Calculated properties

S6 Sc3 Y1 in P21/m, No. 11 by r²SCAN+SOC (remark: The undoped crystal's own electrons and holes change the coefficient by 10 μV/K or more up to 10¹⁸ per cm³ at 900 K, and the second set's often at heavier doping and lower temperature too. Those values hang on the gap, and on giving electrons and holes the same relaxation time. r2SCAN usually makes a gap too narrow. HSE06 gives these bands a gap of 1.55 eV) => undoped Seebeck coefficient (third, 600 K) 41 μV/K
Ir1 O6 Sr4 in R-3c, No. 167, Ir(4f) photoemission peak, reference: iridium, in space group 225 by r2SCAN => binding energy from the valence band top 60.62 eV, binding energy shift -0.18 eV, initial state part of the shift 0.10 eV, screening part of the shift -0.28 eV
Zn4In2O7 in P63/mmc, holes by r²SCAN+SOC (remark: The undoped crystal's own electrons and holes change the coefficient by 10 μV/K or more up to 10¹⁸ per cm³ at 900 K, and the second set's often at heavier doping and lower temperature too. Those values hang on the gap, and on giving electrons and holes the same relaxation time. r2SCAN usually makes a gap too narrow) => highest power factor over relaxation time (300 K) 11 ×10¹⁰ W/(m K² s), highest power factor over relaxation time (600 K) 23 ×10¹⁰ W/(m K² s), highest power factor over relaxation time (900 K) 31 ×10¹⁰ W/(m K² s)
Ni2NbSn in Fm-3m by MS2 => lattice constant a 6.126 Å [experiment: a = 6.157 Å (experimental value quoted from Waki et al.)]
Mg1 Ru2 Sc3 in P4/mmm, No. 123, neutral vacancy on the scandium sublattice (V_Sc), site 2g at 0 0 0.29, Sc-rich by r2SCAN => unrelaxed formation energy 3.60 eV
Sc5Ni4Au in P4/mmm, 197Au Mössbauer spectrum by r2SCAN => quadrupole splitting (Au) -0.69 mm/s, field gradient Vzz (Au) -6.54 ×10²¹ V/m², field gradient's asymmetry (Au) 0.00
orthorhombic BaGeO3, barium self-interstitial (Ba_i), in the growth that favours it most by r²SCAN with HSE06 band edges (remark: further charges may be stable) => formation energy with Fermi level in mid gap 1.81 eV
Ni1 Pd2 Pt2 in R-3m, No. 166 by r2SCAN => field gradient Vzz (Pt) 2.31 ×10²¹ V/m², field gradient's asymmetry (Pt) 0.00